Computed values

Experiment gives unstrained Co3Sn2S2 (R-3m) a volume of 15.54 Å³/atom (diffraction). Co3Sn2S2 (R-3m) (+1.5% biaxial strain in the (10-10) plane) was studied in DFT-PBE, where its volume equals 16.1 Å³ per atom.

IrNiSi2 (Pmn21) (-3% biaxial strain in the (001) plane) was studied in PET-OMAD-S (machine-learned potential), where its volume equals 12.8 Å³ per atom.

Hf2Pt2S7Se (Cm) was studied in rSCAN, where its calculated E$_{gap}$ equals 0.76 eV.

Within PBE+D3(BJ), In$_{4}$Ga$_{4}$SSe$_{7}$ (P3m1) (at 2 GPa) is found to have a ΔV/V$_{0}$ of -5.510 %.

Within DFT-PBEsol, HfZrTaN$_{3}$ (P3m1) is found to have a DOS within ~0.2 eV of E$_{F}$ of 0.353 states/eV per atom.

Within DFT-PBEsol, ordered Ge$_{0.75}$Si$_{0.25}$ (P3m1) (-1.5% uniaxial strain along [0001]) is found to have a mean transverse normal strain of 0.219 %.

BN (Fmm2) (-1% uniaxial strain along [010]) was studied in rev-vdW-DF2, where its softest optical mode frequency at q = 0 (negative if unstable) equals 741.4 1/cm.

Within DFT-HSE06, ferroelectric CsH$_{2}$PO$_{4}$ (-2.4% biaxial strain in the (001) plane, other dimensions held) is found to have a calculated E$_{gap}$ of 7.41 eV.

Within TPSS, HfSi4C5 (R3m) (remark: doubtful: it includes the strain energy of another functional's geometry) is found to have an enthalpy of formation of -0.25 eV atom⁻¹.

PbHgS$_{2}$ (R3m) was studied in DFT-PBE, where its calculated E$_{gap}$ equals 0.41 eV.

Within optB88-vdW, ordered Sn$_{0.8}$Si$_{0.2}$Se$_{2}$ (P$\bar{3}$m1) (remark: doubtful: the gap is so narrow that the bands may be inverted) is found to have a hole effective mass (harmonic mean over directions) of 0.736 m₀.

Sr$_{2}$TiNbO$_{6}$ (P4/mmm) was studied in DFT-PBEsol, where its enthalpy of formation equals -3.10 eV atom⁻¹.